Simulation summary

Task: estimate the PET-OMAD-S+D3(BJ) (machine-learned potential) result for ZnCN2 in I-42d.
Answer: mean atomic volume 12.6 Å3/atom
In the lab, it shows a volume of 13.16 Å³/atom (293 K, diffraction).